Calculated properties

We ran G0W0 with spin-orbit coupling on triclinic ordered BeGe0.25Si0.75N2 (P1, triclinic) and found that its theoretical energy band gap is 7.19 eV. Experiment gives SiO2 (phase not stated) a band gap of 9.0 eV (indirect). We ran HSE on silica sodalite (SiO2) (Im-3m, cubic) and found that its theoretical energy band gap is 7.17 eV. We ran r2SCAN+U ΔSCF, scaled to measurement on NaBa3TaO6 (R-3c) and found that its est. first 4f-to-5d transition energy of Ce(III) in absorption is 3.08 eV. When the (11-1) facet of monoclinic pentavanadium octasulfide (C2/m, monoclinic) is calculated with r²SCAN, the specific surface energy is 0.45 J/m2. When cubic Na4Zr3O8 (P4132, cubic) is calculated with HSE, the theoretical smallest direct gap is 6.30 eV and the theoretical energy gap including spin-orbit interaction is 6.29 eV. Experiment gives VO2 (P21/c) a band gap of 0.7 eV (300 K). When monoclinic vanadium dioxide (P21/c, monoclinic) is calculated with HSE, the theoretical energy band gap is 1.23 eV. When cubic NaTl2SbTe3 (P213, cubic) is calculated with r2SCAN+rVV10, the crystal density is 6.58 g/cc, the energy above the convex hull of competing phases is 21 meV/atom and the crystal binding energy relative to isolated atoms is 2.74 eV atom⁻¹. When the (01-12) facet of trigonal Mg6PdHf5Br36 (P321, trigonal) is calculated with r²SCAN, the specific surface energy is 0.11 J/m2. We ran r²SCAN on tetragonal ScAl (I-4, tetragonal) and found that its crystal density is 3.10 g/cc, its energy above the convex hull of competing phases is 44 meV/atom, its crystal binding energy relative to isolated atoms is 4.24 eV atom⁻¹ and its electronic DOS g(EF) is 0.54 per eV per atom. We ran r²SCAN on tetragonal BaMg3GeN4 (I4/m, tetragonal) and found that its rigidity modulus is 73 GPa and its Young's modulus is 183 GPa. We ran r²SCAN on orthorhombic HfTa2Nb2W12Os2 (Cmmm, orthorhombic) and found that its magnetic moment per atom is 0.00 μ_B/atom. As measured, TeO3 (VF3-type rhombohedral (phase I, beta-TeO3), R-3c) has a band gap of 3.25 eV (powder). When rhombohedral tellurium trioxide (R-3m, rhombohedral) is calculated with HSE, the theoretical energy band gap is 2.34 eV. We ran r²SCAN on triclinic ordered Mg0.25Cd0.25Zn0.5BeTe2 (P1, triclinic) and found that its V/N is 26.7 A^3/atom. We ran r²SCAN on the (001) surface of Pd2GaSi (P21) and found that its specific surface energy is 0.92 J/m2. We ran HSE on hexagonal Ba3Ca2As3 (P63/mcm, hexagonal) and found that its theoretical smallest direct gap is 0.55 eV. We ran DFT-LDA on tetragonal Hf18Si19 (P-4m2, tetragonal) and found that its theoretical energy band gap is 0.00 eV. We ran r2SCAN+U on the (211) facet of Y3Fe3Sc2O12 garnet (remark: may be polar) and found that its specific surface energy is 1.65 J/m2. When the (001) facet of tetragonal SmRu2Ge2 (I4/mmm, tetragonal) is calculated with r²SCAN, the specific surface energy is 1.27 J/m2. We ran r²SCAN on Mg12Zn7Al2 (P-3) and found that its crystal density is 3.42 g/cc, its energy above the convex hull of competing phases is 40 meV/atom, its crystal binding energy relative to isolated atoms is 1.86 eV atom⁻¹ and its electronic DOS g(EF) is 0.34 per eV per atom. When orthorhombic InGaO3 (Pnma, orthorhombic) is calculated with G₀W₀@r2SCAN (with r2SCAN's spin-orbit coupling added), the minimum vertical band gap from one-shot GW with spin-orbit coupling is 4.01 eV and the theoretical minimum direct gap minus fundamental gap from G0W0 with spin-orbit coupling is 0.05 eV. We ran r²SCAN on the (112) facet of orthorhombic Ca6Au5 (Immm, orthorhombic) and found that its specific surface energy is 0.70 J/m2. We ran r²SCAN on trigonal Y4Hf4N7 (P-3m1, trigonal) and found that its rigidity modulus is 141 GPa and its Young's modulus is 343 GPa. We ran r²SCAN on rhombohedral LiCuSi2B12 (R3m, rhombohedral) and found that its magnetic moment per atom is 0.00 μ_B/atom. Experimentally, CuAlSe2 (chalcopyrite, I-42d) has a density of 4.7 g/cm³. When CuAu-ordered copper aluminum diselenide is calculated with r2SCAN+rVV10, the crystal density is 4.84 g/cc, the energy above the convex hull of competing phases is 12 meV/atom and the crystal binding energy relative to isolated atoms is 4.05 eV atom⁻¹. When tetragonal VFePt2 (P4/mmm, tetragonal) is calculated with r²SCAN, the magnetic moment per atom is 0.00 μ_B/atom. We ran GGA-PBEsol on cubic strontium selenate (Ia-3d, cubic) and found that its magnetic moment per atom is 0.00 μ_B/atom. We ran r²SCAN on the (01-15) facet of rhombohedral Hf2Zr5B4N4 (R-3m, rhombohedral) and found that its specific surface energy is 2.36 J/m2. We ran HSE on hexagonal Ba3Ca4H12Cl2 (P-6, hexagonal) and found that its theoretical smallest direct gap is 4.21 eV and its theoretical energy gap including spin-orbit interaction is 4.16 eV. We ran r²SCAN on HfZnSi (I4/mmm) and found that its V/N is 16.1 A^3/atom. We ran HISS on tetragonal BaO2 (I4/mmm) and found that its theoretical electronic band gap at the HISS level is 4.57 eV and its offset of the lowest direct gap above the band gap calculated with HISS is 0.00 eV. When cubic titanium orthosilicate (F-43m, cubic) is calculated with r²SCAN, the V/N is 20.5 A^3/atom. When monoclinic Co7Te3O20 (P2/m, monoclinic) is calculated with r2SCAN+U, the V/N is 9.6 A^3/atom.